Benchmark for CaCoSi2O6 (C2/c)

### Volume
| source | value | notes |
|---|---|---|
| PBE+U | 11.47 Å³/atom | calculated |
| r²SCAN+rVV10 | 10.94 Å³/atom | calculated |
| DFT-PBEsol | 10.88 Å³/atom | calculated |
| DFT-PBE | 11.45 Å³/atom | calculated |
| rigid-ion Morse (force field) | 11.29 Å³/atom | calculated |
| PET-OMat-S (machine-learned potential) | 11.5 Å³/atom | calculated |
| DFT-r2SCAN | 10.99 Å³/atom | calculated |
| r²SCAN+U | 11.13 Å³/atom | calculated |
| MACE-MPA-0 (machine-learned potential) | 11.62 Å³/atom | calculated |
| r²SCAN+U+rVV10 | 11 Å³/atom | calculated |
| lab | 11.09 Å³/atom | diffraction |
| lab | 11.09 Å³/atom | diffraction |

### Static dielectric constant
| source | value | notes |
|---|---|---|
| r²SCAN+U, with HSE06's ε∞ | 8.4 | calculated |
| r²SCAN+U and HSE06 | 8.36 | calculated |
| lab | 8.5 | monoclinic C2/c, ceramic, at 8-12 GHz, corrected for porosity |